Calculated properties

Within DFT (LDA), the (0001) intermetallic Ti3Nb2Al2 surface (R-3m) (20.0 Å film) is found to have a surface energy of 2.74 J/m2.
the (001) intermetallic Ti8Zn surface (I4/mmm) (7.8 Å film) was studied in DFT-r2SCAN, where its surface energy equals 1.81 J/m2.
Within DD-r2SCANH, oxygen-site phosphorus (P_{O}) (3-fold site) in orthorhombic silver aluminate (1 in 16) is found to have a computed widest gap near the Fermi level of 1.944 eV, a computed gap between filled and empty levels of 1.944 eV, a net spin moment of the cell of 1 μB and a largest spin moment on one atom of 0.324 μB. Measurements on AgAlO2 (Pna21) find an optical gap of 2.8 eV (give or take 0.1, at an unstated temperature, by diffuse reflectance, on a powder).
Within DFT-r2SCAN, the (100) intermetallic La3Cu surface (Imm2) (5.4 Å film) is found to have a computed band gap of 0.00 eV.
Within HSEsol, the (100) intermetallic SrCuZn3 surface (Cmcm) (9.0 Å film) is found to have a work function of 3.51 eV.
Within HISS, the (10-11) intermetallic Au4Zn surface (R-3m) (10.0 Å film) (remark: doubtful: it includes the strain energy of another functional's geometry) is found to have a surface energy of 1.00 J/m2.
Within DFT-HSE06, a neutral titanium-on-niobium antisite defect (Ti_{Nb}) in titanium niobium nitride Ti4NbN4 (I4/m) (36-atom cell) is found to have a density of states within about 0.4 eV of the Fermi level of 0.347 states/eV per atom.
Within DFT-HSE06, intermetallic TaMnCo2 (Fm-3m) is found to have a density of states within about 0.2 eV of the Fermi level of 0.392 states/eV per atom, a spin polarisation near the Fermi level of 86.07 % and a largest spin moment on one atom of 3.862 μB.
Within DFT-PBEsol, the (010) intermetallic TiCo surface (Pnma) (12.2 Å film) is found to have a work function of 4.49 eV.
Within DFT-PBEsol, the hafnium tantalum aluminum carbide Hf2Ta2AlC3 (P63/mmc) is found to have a density of states within about 0.4 eV of the Fermi level of 0.250 states/eV per atom, a shear modulus (Hill average) of 161.7 GPa, a Young's modulus (Hill average) of 388.8 GPa, an elastic constant C11 of 433.6 GPa, an elastic constant C12 of 99.71 GPa and an elastic constant C13 of 128.0 GPa.
intermetallic ScRhAu2 (I4/mmm) was studied in SevenNet-0 (machine-learned potential) (remark: doubtful: it relaxed to a cell whose proportions differ from the given one's by over 8%), where its formation energy equals -0.67 eV/atom.
Within DFT-r2SCAN, K2HfTeO6 (Fm-3m) is found to have a lattice constant a of 8.007 Å.
Within DFT-HSE06, intermetallic RhSn4 (P4/nbm) is found to have a density of states within about 0.2 eV of the Fermi level of 0.287 states/eV per atom.
Within DFT-HSE06, the (101) intermetallic Ir4CoAl5 surface (P4/mmm) (11.6 Å film) is found to have a net magnetic moment of 0.06 μB/atom.
Br substituting for O (site 1 of 2) in NiB2O4 (C2/c) (12.5% Br) was studied in TASK (remark: not the ground state), where its net spin moment of the cell equals 3.002 μB and its largest spin moment on one atom equals 1.417 μB.
The (100) facet of indium aluminum oxide InAlO3 (Pnma) (7.9 Å film) was studied in HISS+SOC, where its computed band gap equals 4.15 eV.
Bi substituting for Nb (site 2 of 2) in monoclinic Nb6C5 (C2/m) (1 in 18) was studied in r2SCAN+SOC, where its density of states within about 0.4 eV of the Fermi level equals 0.320 states/eV per atom.
Within DFT-HSE06, the cadmium zinc sulfide CdZn6S7 (R3m) is found to have a computed widest gap near the Fermi level of 2.776 eV and a computed gap between filled and empty levels of 2.776 eV.
Substitutional niobium (Nb_{Au}) in Au (gold) (1 in 27) was studied in DFT-HSE06 (remark: doubtful), where its substitution energy equals 0.85 eV.
Within AM05, ordered Zr0.5Ti1.5TaGe2 (Amm2) (remark: doubtful: it includes the strain energy of another functional's geometry) is found to have an energy of mixing from Ti2TaGe2 and Zr2TaGe2 in the P4/mbm structure of 19.26 meV/atom.
Ca substituting for Mn in Heusler MnCo2Si (Fm-3m) (1 in 8) was studied in PBEsol+DMFT, where its largest lasting moment of a d shell in the paramagnet equals 3.365 μB and its largest instantaneous moment of a d shell equals 3.557 μB.
the (100) intermetallic AuAg2 surface (Immm) (5.7 Å film) was studied in r2SCAN+SOC (remark: doubtful: it includes the strain energy of another functional's geometry), where its surface energy equals 1.11 J/m2.
A neutral chromium monovacancy (v_{Cr}) in intermetallic V4CrFe3 (P4/mmm) (32-atom cell) was studied in DFT-PBEsol, where its density of states within about 0.4 eV of the Fermi level equals 1.175 states/eV per atom, its spin polarisation near the Fermi level equals 27.30 % and its largest spin moment on one atom equals 0.923 μB.
intermetallic MnFe2Al3 (P2/m) was studied in DFT-PBEsol, where its density of states within about 0.4 eV of the Fermi level equals 0.918 states/eV per atom, its spin polarisation near the Fermi level equals -49.22 % and its largest spin moment on one atom equals 2.227 μB.
A neutral H interstitial in Ru2NiB2 (P4/mbm) (40-atom cell) was studied in DFT (LDA), where its density of states within about 0.4 eV of the Fermi level equals 0.635 states/eV per atom.
Cs2CaCdI6 (P-3m1) was studied in GW (G0W0@r2SCAN), where its computed smallest direct gap equals 4.420 eV.
Manganese-site rhenium (Re_{Mn}) in Ge2MnSe4 (R-3m) (1 in 4) was studied in BEEF-vdW, where its density of states within about 0.4 eV of the Fermi level equals 0.408 states/eV per atom, its spin polarisation near the Fermi level equals 20.24 %, its net spin moment of the cell equals 9.346 μB and its largest spin moment on one atom equals 3.457 μB.
the sodium chromium oxide Na3CrO4 (I-42m) was studied in DFT-HSE06, where its computed band gap equals 2.27 eV.
Within BEEF-vdW, LaW8C9 (Cc) (middle pair) is found to have a density of states within about 0.4 eV of the Fermi level of 0.380 states/eV per atom.
Within DFT-r2SCAN, neutral interstitial oxygen (O_{i}) in cobalt nickel boride Co7NiB8 (Pm) (32-atom cell) is found to have a largest shift of a host atom of 0.360 Å.
In2AlPSb2 (Pm) was studied in PET-OMAD-S (machine-learned potential), where its volume equals 29.3 Å³/atom.
A neutral zirconium monovacancy (V_{Zr}) in intermetallic Zr2NiAl8 (P4/mmm) (33-atom cell) was studied in DFT-HSE06, where its density of states within about 0.4 eV of the Fermi level equals 0.277 states/eV per atom.